Simulation summary

Task: estimate the LDA result for a two-dimensional crystal of BN (boron nitride) (Fmm2) (3 layers).
Answer: E_vac − E_VBM 5.97 eV

Task: estimate the PBE result for Pb substituting for Ti (next to 6 C) in Ti2CN (R-3m) (6.25% Pb).
Answer: density of states within about 0.4 eV of the Fermi energy 0.310 states/eV per atom

Q: What does r2SCAN give for Ti2N2S (Cmc21) (remark: doubtful: it includes the strain energy of another functional's geometry)?
A: The E_form is -1.46 eV atom⁻¹.

Task: estimate the optB88-vdW result for a neutral Ni vacancy (site 1 of 2) in Ni2Si (Pnma) (24-atom cell, Si-rich).
Answer: formation energy E_f 0.43 eV

Task: estimate the PBE result for Sr2CaMoO6 (Fm-3m) (remark: doubtful).
Answer: directional harmonic mean hole mass ⟨1/mh*⟩⁻¹ 1.616 m_0

Q: What does PET-OMat-S+D3(BJ) (machine-learned potential) give for ordered W₀.₅Mo₀.₅S₀.₅Se₁.₅ (Pmn2₁) (remark: without LO-TO splitting)?
A: The highest phonon wavenumber at q = 0 (without LO–TO splitting) is 400 1/cm.

Task: estimate the MACE-MPA-0 (machine-learned potential) result for bcc iron(111) surface (Im-3m) (8.9 Å film).
Answer: surface energy per unit area 2.71 J/m2
As measured, Fe (δ, Im-3m) has a mean surface energy of 2.08 J/m² (solid at melting point).

Q: What does PBE give for a neutral silicon vacancy (site 1 of 2) in Pd₆GeSi₂ (P3) (27-atom cell)?
A: The mean outward relaxation of the nearest neighbours around the defect is 0.070 Å and the greatest distance moved by any host atom is 0.273 Å.

Task: estimate the PBE+D3(BJ) result for CuSn₂CdO₄ (P4mm).
Answer: density of states within about 0.4 eV of the Fermi energy 0.231 states/eV per atom

Task: estimate the PBE result for AlAs (aluminum arsenide).
Answer: unit cell dimension a 5.732 Å, theoretical density 3.594 g/cm3, average nearest-neighbour interatomic distance 2.482 Å and minimum nearest-neighbour distance 2.482 Å
In the lab, it shows a = 5.66 Å (cubic, single crystal, 300 K) and a density of 3.7 g/cm³.

Task: estimate the PBE result for α-sodium ferrite(11-20) surface (R-3m) (7.6 Å film) (remark: not the ground state).
Answer: net magnetization 1.05 μB/atom

Task: estimate the HSE06 result for a neutral oxygen vacancy (site 2 of 10) in ordered Ta₀.₅Nb₀.₅AsO₅ (Pm) (28-atom cell).
Answer: theoretical largest gap near EF 3.555 eV and theoretical energy gap between occupied and unoccupied states 3.555 eV

Task: estimate the PBE+D3(BJ) result for BiLaO₂I₂ (P4mm).
Answer: average electron effective mass 0.23 m_0

Task: estimate the rev-vdW-DF2 result for a two-dimensional crystal of TiMnI₆ (R3) (2 layers).
Answer: theoretical energy gap 0.32 eV

Task: estimate the revTPSS result for C15 HfZn2 (Fd-3m) (remark: doubtful).
Answer: density of states within about 0.4 eV of the Fermi energy 0.910 states/eV per atom

Q: What does r2SCAN give for a neutral O vacancy (site 1 of 2) in LuGaAl2O6 (R3) (40-atom cell)?
A: The mean outward relaxation of the nearest neighbours around the defect is -0.094 Å and the greatest distance moved by any host atom is 0.586 Å.

Task: estimate the LDA result for a neutral gallium vacancy (site 2 of 2) in ordered In₀.₇₅Ga₀.₂₅Se (P3m1) (48-atom cell).
Answer: theoretical energy gap between occupied and unoccupied states 0.000 eV

Q: What does revPBE give for iron on the gallium site (site 1 of 5) in AlGa₅PAs₅ (Pm) (1 in 10) (remark: doubtful: it includes the strain energy of another functional's geometry)?
A: The energy of substitution is 1.73 eV.

Q: What does PET-MAD-S 1.6 (machine-learned potential) give for the (110) surface of Ba2AgSb (Fm-3m) (8.9 Å film)?
A: The surface energy per unit area is 0.50 J/m2.

Q: What does PBEsol give for SnPbPCl (P2/m)?
A: The average volume per atom is 26.0 Å^3/atom.

Q: What does rev-vdW-DF2 give for arsenic on the selenium site (site 4 of 4) in WSSe (Cm) (25% As)?
A: The theoretical largest gap near EF is 0.633 eV and the theoretical energy gap between occupied and unoccupied states is 0.000 eV.
When WSSe (P3m1) is measured, the optical gap is 1.9 eV (film, 1 layer, 0 K, photoluminescence).

Q: What does PBE give for P substituting for C (next to 3 Hf and 3 W) in Hf2W2C3 (R-3m) (1 in 12)?
A: The energy of substitution is 1.55 eV.

Task: estimate the MACE-MPA-0 (machine-learned potential) result for ordered ZnS₀.₇₅Se₀.₂₅(010) surface (Cm) (9.8 Å film).
Answer: surface energy per unit area 0.39 J/m2

Q: What does RPBE give for gallium on the magnesium site in ordered Mg₀.₅Zn₀.₅Se (P3m1) (11.1% Ga) (remark: doubtful: the moment doesn't fit the electron count, so bands are partly filled on this k-mesh)?
A: The net spin magnetic moment per cell is 0.749 μB and the max. atomic spin moment ms is 0.195 μB.

Q: What does PBE give for SnGe7 (P-43m)?
A: The unit cell dimension a is 5.882 Å.

Task: estimate the r2SCAN result for the (110) face of InSb (indium(III) antimonide) (4.6 Å film).
Answer: surface energy per unit area 0.37 J/m2

Q: What does r2SCAN give for wurtzite zinc(II) sulfide (P6₃mc)?
A: The unit cell dimension a is 3.806 Å, the cell length c is 6.245 Å, the theoretical density is 4.130 g/cm3, the average nearest-neighbour interatomic distance is 2.334 Å and the minimum nearest-neighbour distance is 2.334 Å.
Experiment gives ZnS (P63mc) a = 3.81, c = 6.26 Å (wurtzite) and a density of 4.089 g/cm³ (wurtzite 2H, X-ray density).

Q: What does PBE+D3(BJ) give for a two-dimensional crystal of WSTe (R3m) (1 layer)?
A: The cleavage energy Ecl is 0.70 J/m2.

Task: estimate the LDA result for ordered Mg₀.₂₅Zn₀.₇₅O(11-20) surface (P3m1) (6.4 Å film).
Answer: average nearest-neighbour interatomic distance 1.885 Å, film thickness t from the outermost nuclear positions 4.876 Å and minimum nearest-neighbour distance 1.839 Å

Task: estimate the LDA result for Al₁₈AuPd₁₁ (P31m).
Answer: density of states within about 0.4 eV of the Fermi energy 0.231 states/eV per atom

Task: estimate the PET-MAD-S 1.6 (machine-learned potential) result for a neutral Al vacancy (next to 6 Al and 6 Nb) in NbWAlC (P-6m2) (32-atom cell, from the pure elements).
Answer: formation energy E_f 3.18 eV

Q: What does WC give for a (111) thin film of Rb₂SbCl₆ (about 12 Å thick)?
A: The density of states within about 0.2 eV of the Fermi energy is 0.374 states/eV per atom.